First-principles data

AlFeO$_3$ [R3c] / LDA (remark: not the ground state) / volume: 9.0 Å³/atom; vs measured: AlFeO3 (Pna21): volume = 9.85 Å³/atom (298 K, diffraction)
α-MnS [Fm$\bar{3}$m] / PBE (remark: not the ground state) / volume: 16.5 Å³/atom; vs measured: volume = 17.82 Å³/atom (diffraction)
MoP [P$\bar{6}$m2], -1% uniaxial strain along [11-20] / LDA / volume: 13.9 Å³/atom; vs measured: unstrained MoP (P-6m2): volume = 14.35 Å³/atom (diffraction)
HfN [P63/mmc] / LDA / volume: 11.1 Å³/atom; vs measured: HfN (Fm-3m): volume = 11.53 Å³/atom (diffraction)